Computed values

HSE06 predicts that the (11-20) Ba2PtNi surface in R3m (4.3 Å film) has a net magnetization of 0.3 Bohr magnetons per atom.
r2SCAN gives the (101) Cr5Al surface in P4/mmm (5.5 Å film) (remark: doubtful) a net magnetization of 0.7 Bohr magnetons per atom.
r2SCAN gives the (010) FeCo5 surface in Cmmm (5.3 Å film) a net magnetization of 2.1 Bohr magnetons per atom.
r2SCAN gives the (010) surface of FePd5 in Cmmm (22.9 Å film) a net magnetization of 0.9 Bohr magnetons per atom.
HSEsol predicts that Mn2Pt6Ni in Fmmm (remark: not the ground state) has a net magnetization of 1.2 Bohr magnetons per atom.
N12 gives Rh2Co12NiPt in I4/mmm a net magnetization of 1.3 Bohr magnetons per atom.
N12 gives a (100) slab of CuNb2O6 (copper(II) niobate) (about 11 Å thick (on the ordered crystal's own axes)) (remark: not the ground state) a net magnetization of 0.1 Bohr magnetons per atom.
LDA predicts that CoPt3 in Pmmm has a net magnetization of 0.7 Bohr magnetons per atom. Experimentally, Co0.25Pt0.75 (Pm-3m) has a saturation moment per atom of 0.7 μB.
r2SCAN gives Cr4Co3IrC2 in Cm (remark: doubtful) a net magnetization of 0.5 Bohr magnetons per atom.
r2SCAN predicts that V2Ni10AsP in I4/mmm has a net magnetization of 0.2 Bohr magnetons per atom.
r2SCAN gives the (001) surface of EuH2 in Pnma (10.4 Å film) a net magnetization of 2.3 Bohr magnetons per atom.
PBEsol predicts that the (100) Hf2IrCo2 surface in P4/mbm (9.9 Å film) has a net magnetization of 0.2 Bohr magnetons per atom.
PBEsol gives the (11-20) Li2UN2 surface in P-3m1 (6.9 Å film) a net magnetization of 0.4 Bohr magnetons per atom.
r2SCAN gives Zr2Ti2CrN5 in I4/mmm a net magnetization of 0.3 Bohr magnetons per atom.
PBEsol predicts that the (110) surface of V4Ru3Co in P4/mmm (10.5 Å film) has a net magnetization of 0.0 Bohr magnetons per atom.
r2SCAN gives Cr2Fe in Fmmm a net magnetization of 0.7 Bohr magnetons per atom.
PBEsol gives the (001) Co2SnGe surface in P2_1/c (5.4 Å film) a net magnetization of 0.4 Bohr magnetons per atom.
PBEsol predicts that Cu5Co3Ni6 in Cm has a net magnetization of 0.5 Bohr magnetons per atom.
r2SCAN predicts that the (0001) CoAl3 surface in P6_3/mmc (3.7 Å film) has a net magnetization of 0.2 Bohr magnetons per atom.
BEEF-vdW gives the (10-11) TiCo6Sn6 surface in P6/mmm (12.0 Å film) (remark: doubtful) a net magnetization of 0.1 Bohr magnetons per atom.
PBEsol gives the (110) surface of TiNbVSn in F-43m (6.8 Å film) a net magnetization of 0.2 Bohr magnetons per atom.
PBEsol gives Co3CuAl3 in Cm (remark: doubtful) a net magnetization of 0.3 Bohr magnetons per atom.
PBEsol gives the (001) facet of K2OsBr6 (dipotassium hexabromoosmate) in C2/m (5.9 Å film) a net magnetization of 0.2 Bohr magnetons per atom.
PBEsol gives a (101) slab of Mn3N2 (trimanganese dinitride) (about 11 Å thick, with Co for the outermost Mn) (remark: doubtful) a net magnetization of 0.7 Bohr magnetons per atom.
r2SCAN predicts that Y2Co2In in P4/mbm (remark: doubtful: it relaxed to a cell whose proportions differ from the given one's by over 8%) has a net magnetization of 0.4 Bohr magnetons per atom.
TM predicts that Co2Pd3Mn4 in C2/m has a net magnetization of 1.9 Bohr magnetons per atom.
r2SCAN gives the (10-11) Ni3Cu2 surface in R-3m (6.4 Å film) a net magnetization of 0.5 Bohr magnetons per atom.
PBEsol+SOC gives hexagonal uranium disilicide a net magnetization of 0.3 Bohr magnetons per atom.
HSE12 gives Sr2Cu2CoO2S2 in I4/mmm a net magnetization of 0.3 Bohr magnetons per atom.
LDA predicts that Fe6NiPtB8 in C2 has a net magnetization of 0.4 Bohr magnetons per atom.
r2SCAN gives a (100) film of MnGe4Se5 (about 9 Å thick, with Sn for the outermost Ge) a net magnetization of 0.5 Bohr magnetons per atom.
HSE06 predicts that Fe2Mo in P63/mmc has a net magnetization of 1.9 Bohr magnetons per atom.